Computed values

r²SCAN predicts that CsCl-type NdZn has a volume of 24.7 Å³/atom. Measurements on it find a volume of 24.45 Å³/atom (diffraction).
r2SCAN+U predicts that LiFe$_2$SbO$_6$ in Fdd2 has a density of 5.11 g/cm³ and an energy above competing phases of 115 meV/atom.
r²SCAN gives VRe$_3$Ni$_2$ in Pm (no spin) a formation energy of -0.05 eV/atom.
r²SCAN gives NaYTe$_2$ in R3m a formation energy of -1.55 eV/atom.